When HfTiZrN3 in Imm2, #44 is calculated with HSE06 hybrid DFT, the average volume per atom is 11.0 Å^3/atom.
When Al3Co4Mo in P4/mmm, #123 is calculated with DFT-LDA, the average volume per atom is 11.6 Å^3/atom.
We ran HSEsol on Pd2Nb3 in I4/mmm, #139 (under biaxial strain of +3% in the (001) plane) and found that its DOS within ~0.2 eV of E_F is 0.723 states/eV per atom, its ΔE vs. the undeformed cell is 30.96 meV/atom and its mean biaxial stress (tension positive) is 9.888 GPa.
We ran HSE06 hybrid DFT on CaSiSeO6 in P312, #149 and found that its calculated E_g^dir is 5.705 eV, its Voigt–Reuss–Hill shear modulus is 80.27 GPa, its Young's modulus E in the Hill approximation is 202.4 GPa, its C11 is 359.9 GPa, its C12 is 124.1 GPa and its C13 is 57.60 GPa.
Experiment gives LiI (Fm-3m) a highest zone-centre phonon of 144 cm⁻¹ (film, far-infrared transmission). We ran vdW-DF2 on lithium iodide in P-3m1, #164 (-0.5% uniaxial strain parallel to [1-100]) (remark: without LO-TO splitting) and found that its maximum zone-center phonon frequency (no LO-TO splitting) is 279 cm^-1.
When Ag4ScY in C2/m, #12 (under biaxial strain of +1.5% in the (010) plane) is calculated with r2SCAN meta-GGA (remark: without LO-TO splitting), the maximum zone-center phonon frequency (no LO-TO splitting) is 214 cm^-1.
We ran DFT (PBEsol) on Bi2AsN in P4/mmm, #123 (lattice parameters set to Y2AsN values) and found that its calculated E_gap is 0.00 eV.
When TaMoN2 in Cmc21 is calculated with MS0, the DOS within ~0.2 eV of E_F is 0.444 states/eV per atom.
When Pd2TaHf3Si4 in Cm, #8 is calculated with BEEF-vdW, the formation energy from the elements is -0.75 eV/atom.
We ran DFT (PBEsol) on BiIn2SbSe4 in P2/m, #10 (+1.6% biaxial strain in (001), no Poisson relaxation) (remark: doubtful) and found that its ΔE vs. the undeformed cell is 4.488 meV/atom.
We ran LDA (VWN) on Pd5Co in P-62m, #189 and found that its total magnetic moment per atom is 0.64 μ_B/atom.
Experimentally, unstrained LaFeO3 (orthorhombic perovskite, Pnma) has a saturation moment per atom of 0.0088 μB (single crystal, in a saturating field, weak ferromagnetic moment of canted antiferromagnet). When rhombohedral lanthanum iron oxide (-2% uniaxial strain parallel to [0001]) is calculated with PBEsol+SOC, the total magnetic moment per atom is 0.71 μ_B/atom.
We ran r2SCAN meta-GGA on Al2GaP3 in P3m1, #156 (at 4 gigapascals) and found that its volumetric change is -3.955 %.
We ran r2SCAN meta-GGA on Ni3RuLu2 in R-3m, #166 (under biaxial strain of -3.6% in the (10-10) plane) and found that its average volume per atom is 14.5 Å^3/atom.
When ZnMg3SeTe3 in Cm, #8 is calculated with MACE-MPA-0 (machine-learned potential), the lowest Γ-point phonon frequency excluding acoustic modes (imaginary reported as negative) is 40.98 cm^-1.
We ran WC+SOC on Nb2VMn3 in P4/mmm and found that its DOS within ~0.2 eV of E_F is 0.372 states/eV per atom.
When AlGaScN3 in P6_3mc, #186 is calculated with r2SCAN meta-GGA, the lattice constant a is 3.257 Å, the length of lattice vector c is 15.74 Å, the ρ is 4.220 g/cm³ and the mean nearest-neighbour (NN) spacing is 1.945 Å.
When Sn4Ga2Au2SrBa in Amm2, #38 is calculated with r2SCAN meta-GGA, the ρ is 7.944 g/cm³, the mean nearest-neighbour (NN) spacing is 2.853 Å, the lattice constant a is 6.779 Å, the unit-cell edge length b is 6.759 Å, the length of lattice vector c is 11.25 Å and the average distance from the Au site to its 5 nearest neighbors is 2.765 Å.
We ran DFT-LDA on AlGa3P3Sb in Amm2, #38 (lattice parameters set to Ga3AlP3As values) and found that its calculated E_gap is 0.19 eV.
When Sc4Ti2MgZnN2 in I4/mmm is calculated with r2SCAN meta-GGA, the calculated E_gap is 0.00 eV.
When HgNa2SiSe4 in I-42m, #121 is calculated with r²SCAN+D3(BJ)-ATM, the average volume per atom is 27.7 Å^3/atom.
In the lab, unstrained CdS (P63mc) shows a volume of 25.12 Å³/atom (diffraction). When wurtzite cadmium monosulfide (-2% uniaxial strain parallel to [0001]) is calculated with DFT (PBEsol), the average volume per atom is 24.5 Å^3/atom.
When PtNb in P4/mmm, #123 is calculated with r2SCAN meta-GGA, the formation energy from the elements is -0.72 eV/atom.
Measurements on unstrained MgSiN2 (wurtzite-derived orthorhombic, Pna21) find a highest zone-centre phonon of 1026 cm⁻¹ (powder, Raman). When orthorhombic magnesium silicon nitride (under biaxial strain of +0.75% in the (100) plane) is calculated with r2SCAN meta-GGA (remark: without LO-TO splitting), the maximum zone-center phonon frequency (no LO-TO splitting) is 956 cm^-1.
When SrBaPBr in R3m, #160 is calculated with r2SCAN meta-GGA (remark: doubtful), the harmonic mean of the directional hole effective masses is 2.026 m0.
When Zn2Hg3CdSe6 in P1, #1 is calculated with r2SCAN meta-GGA, the avg. distance from Hg to its 4 NNs is 2.670 Å.
When In2GaAlSb4 in I-4 is calculated with HSE06 hybrid DFT, the formation energy from the elements is -0.24 eV/atom.
We ran r2SCAN meta-GGA on ZnMn3S2Te2 in R3m, #160 (remark: not the ground state) and found that its calculated E_gap is 0.30 eV.
We ran HSE06 hybrid DFT on Ta5Pd2 in I4/mmm (remark: without LO-TO splitting) and found that its maximum zone-center phonon frequency (no LO-TO splitting) is 194 cm^-1.
We ran PBEsol+DMFT on niobium digermanide in I4/mmm, #139 and found that its largest long-lived d-shell local moment in the paramagnetic state is 0.046 μ_B, its max. instantaneous d moment is 1.732 μ_B and its quasiparticle mass renormalization is 1.073.
We ran PET-MAD-S 1.6 (machine-learned potential) on AlB4N5 in I-4m2, #119 (+1% uniaxial strain parallel to [110]) and found that its average lattice thermal conductivity at 300 K is 260.2 W/mK, its in-plane (⊥ c) lattice thermal conductivity at 300 K is 320.7 W/mK and its mean κ_lat of the monoisotopic crystal at T = 300 K is 307.9 W/mK.
We ran PET-MAD-S 1.6 (machine-learned potential) on CaRu2Ga3 in P6/mmm and found that its average volume per atom is 17.4 Å^3/atom.